When a disordered solid solution of Pd0.75Rh0.25Si [Pnma, no. 62] is calculated with DFT (r2SCAN), the cell volume per atom is 14.5 Å³/atom.
We ran r2SCAN+rVV10 on Mg2P2Se6 [C2/m, no. 12] and found that its cell volume per atom is 24.1 Å³/atom. When Mg2P2Se6 (R-3) is measured, the volume is 23.91 Å³/atom (diffraction).
When a random alloy of Ni0.667Ca0.333Nb2O6 [Pbcn] is calculated with r2SCAN+U, the cell volume per atom is 11.7 Å³/atom.
We ran DFT (r2SCAN) on a random alloy of Al0.5Mn0.5B2 [P6/mmm] and found that its cell volume per atom is 8.3 Å³/atom.
When Ca6NbO8 [Fm-3m, no. 225] is calculated with DFT (r2SCAN), the cell volume per atom is 14.3 Å³/atom.
When a disordered solid solution of CdGe(As0.104P0.896)2 [I-42d, no. 122] is calculated with r2SCAN+rVV10, the cell volume per atom is 22.5 Å³/atom.
We ran r2SCAN+rVV10 on a disordered solid solution of Pb0.75Fe0.25S [Fm-3m, no. 225] (remark: The cell didn't keep the structure that is given, since its atoms lie 0.40 Å (rms) from their sites and it was strained by 4%, so its values are those of a distorted form) and found that its cell volume per atom is 24.5 Å³/atom.
We ran r2SCAN+rVV10 on CeCu2Cl6 [R3, no. 146] and found that its cell volume per atom is 24.5 Å³/atom.
We ran DFT (r2SCAN) on a disordered solid solution of Ta0.722Nb0.278Ge2 [P6222, no. 180] and found that its cell volume per atom is 16.1 Å³/atom.
When Rb2TbYO4 [P-3m1, no. 164] is calculated with DFT (r2SCAN), the cell volume per atom is 17.2 Å³/atom.
When CuHg2InSe4 [Cm, no. 8] is calculated with r2SCAN+rVV10, the cell volume per atom is 26.4 Å³/atom.
We ran r2SCAN+U on a disordered solid solution of Ca0.125La0.875VO3 [Pnma, no. 62] and found that its cell volume per atom is 12.0 Å³/atom.
We ran r2SCAN+U+rVV10 on NaV3Br8 [R-3m, no. 166] and found that its cell volume per atom is 26.3 Å³/atom.
When ErCoC2 [Amm2, no. 38] is calculated with DFT (r2SCAN), the cell volume per atom is 11.6 Å³/atom.
When Ga2Se5 [C2/m] is calculated with r2SCAN+rVV10, the cell volume per atom is 24.9 Å³/atom.
We ran r2SCAN+rVV10 on TlAgICl [P3m1, no. 156] and found that its cell volume per atom is 34.3 Å³/atom.
We ran r2SCAN+U on a disordered solid solution of BaNi0.5Co0.5O3 [P63/mmc, no. 194] and found that its cell volume per atom is 13.3 Å³/atom.
When a disordered solid solution of (Ag0.625Cu0.375)2ZnSiS4 [Pc, no. 7] is calculated with DFT (r2SCAN), the cell volume per atom is 19.7 Å³/atom.
When a disordered solid solution of Fe0.75Rh0.25Ga3 [P42/mnm, no. 136] is calculated with DFT (r2SCAN), the cell volume per atom is 16.1 Å³/atom.
When HgUO2(TeO3)2 [C2/m, no. 12] is calculated with r2SCAN+rVV10, the cell volume per atom is 15.7 Å³/atom.
We ran r2SCAN+rVV10 on CsAgHfTe3 [P21/m, no. 11] and found that its cell volume per atom is 33.7 Å³/atom.
We ran DFT (r2SCAN) on a disordered solid solution of Cu2Zn0.125Mg0.875SiS4 [Pmn21, no. 31] and found that its cell volume per atom is 18.5 Å³/atom.
When a disordered solid solution of Sc0.108Y0.892N [Fm-3m, no. 225] is calculated with DFT (r2SCAN), the cell volume per atom is 14.3 Å³/atom.
We ran r2SCAN+rVV10 on BaSrAu [C2/m, no. 12] and found that its cell volume per atom is 37.7 Å³/atom.
We ran DFT (r2SCAN) on LaVOSe2 [C2/m, no. 12] and found that its cell volume per atom is 19.4 Å³/atom. When it is measured, the volume is 19.20 Å³/atom (293 K, diffraction).
We ran DFT (r2SCAN) on Ca3VN3 [Cmcm] and found that its cell volume per atom is 15.8 Å³/atom. In experiments on it, the volume is 16.04 Å³/atom (diffraction).
When a disordered solid solution of Ba2YRu0.75Ir0.25O6 [Fm-3m, no. 225] is calculated with DFT (r2SCAN), the cell volume per atom is 14.6 Å³/atom.
When KHg2RuBr8 [P-1, no. 2] is calculated with r2SCAN+rVV10, the cell volume per atom is 29.5 Å³/atom.
We ran DFT (r2SCAN) on a disordered solid solution of Ba4Nb0.25Ta1.75O9 [P63/m, no. 176] and found that its cell volume per atom is 17.7 Å³/atom.
We ran DFT (r2SCAN) on TbP [Fm-3m] and found that its cell volume per atom is 23.1 Å³/atom. Measurements on it find a volume of 23.00 Å³/atom (diffraction).
When Mg7Al22O40 [Cm, no. 8] is calculated with DFT (r2SCAN), the cell volume per atom is 9.4 Å³/atom.
When Sr2CoRhSi2 [P-4m2, no. 115] is calculated with r2SCAN+rVV10, the cell volume per atom is 23.5 Å³/atom.